According to PBE+D3(BJ), 1T-titanium(IV) selenide (-0.75% (0001) biaxial strain) has an atomic volume of 20.3 Å³ per atom. As measured, unstrained TiSe2 (P-3m1) has a volume of 21.60 Å³/atom (diffraction).
According to PBE, BaSrTi2O6 in P4/mmm (-3% biaxial strain in the (110) plane) has a hole eff. mass (directional harmonic avg.) of 1.157 m0, an energy relative to the unstrained structure of 27.71 meV/atom and a mean in-plane stress (negative in compression) of -12.02 GPa.
At the PBE0@PBE level, LiNO2 in Imm2 shows a theoretical lowest direct band-gap energy E_dir of 4.958 eV.
At the PBE level, InCu7O4 in P2/m (-1.5% biaxial strain in the (100) plane) shows a unit cell dimension a of 4.532 Å, a b lattice parameter of 5.851 Å, a lattice parameter c of 6.730 Å, a D_calc of 5.884 g/cc, a mean NN distance of 1.915 Å and a smallest first-neighbour distance of copper of 1.855 Å.
According to rigid-ion Morse (force field), ordered Mg0.4Zn0.6O in I-4m2 has a softest optical mode frequency at q = 0 (negative if unstable) of 92.64 1/cm.
According to PBEsol, the titanium niobium aluminum carbide TiNbAlC in P-6m2 (+3% strain applied along the [0001] axis) has an atomic volume of 14.2 Å³ per atom.
According to rev-vdW-DF2, the titanium rhenium selenide TiReSe4 in P-6m2 (P = 2 GPa) has an atomic volume of 20.2 Å³ per atom.
According to r2SCAN, the mercury beryllium telluride HgBe5Te6 in Cm has a D_calc of 5.707 g/cc, a mean NN distance of 2.476 Å, a unit cell dimension a of 7.113 Å, a b lattice parameter of 12.33 Å, a lattice parameter c of 7.110 Å and an interaxial angle β in the conventional cell of 109.4 deg.
At the SevenNet-l3i5 (machine-learned potential) level, the strontium aluminum titanium oxide SrAl2TiO6 in R32 shows a formation energy of -2.79 eV per atom.
At the PET-OMat-S (machine-learned potential) level, spinel zinc thiochromite in Fd-3m shows an atomic volume of 18.1 Å³ per atom. In the lab, it shows a volume of 17.72 Å³/atom (diffraction).
At the PBEsol level, Si2CGe in P-4m2 (+1% uniaxial strain along [110]) shows a density of electronic states g(E) within roughly 0.2 eV on either side of the Fermi level of 0.109 states/eV per atom, an energy relative to the unstrained structure of 0.692 meV/atom and a uniaxial normal stress (compression negative) of 1.632 GPa.
At the AM05 level, A15 Nb3Au shows a density of electronic states g(E) within roughly 0.2 eV on either side of the Fermi level of 1.392 states/eV per atom.